Computed values

vanadium nitride (No. 186), under 8 GPa by GGA-PBE → wavenumber of the lowest-lying optical phonon at the Brillouin zone centre (negative if imaginary) 103.0 cm-1
spinel magnesium gallate by GGA-PBEsol → a-axis length 8.363 Å, mass density 5.173 g/cm³, average nearest-neighbor distance ⟨d$_{NN}$⟩ 1.980 Å; vs experimental value: a = 8.278 Å (spinel), density = 5.298 g/cm³ (spinel, X-ray density)
SnP$_2$ (No. 11) by r²SCAN+D3(BJ) (remark: doubtful) → DOS near E$_F$ (about ±0.2 eV) 0.096 states/eV per atom
rock-salt GeSe (Fm-3m), at 2 GPa by PET-OMat-S (machine-learned potential) → volume per atom 21.9 Å3/atom; vs experimental value: GeSe (Pnma) at ambient pressure: volume = 22.91 Å³/atom (diffraction)
ordered Mg$_{0.6}$Zn$_{0.4}$O (No. 166) by GGA-PBE → enthalpy of formation -2.12 eV/atom
ordered InSe$_{0.5}$S$_{0.5}$, two-dimensional structure by PET-MAD-S 1.6 (machine-learned potential) (remark: without LO-TO splitting) → highest Γ-point phonon frequency 280 cm-1
ordered InAs$_{0.25}$Sb$_{0.75}$ (No. 156) by PET-OMat-S (machine-learned potential) → volume per atom 34.8 Å3/atom
Na3CuI4 (R-3m), at 2 GPa by MACE-MPA-0 (machine-learned potential) → volume per atom 29.0 Å3/atom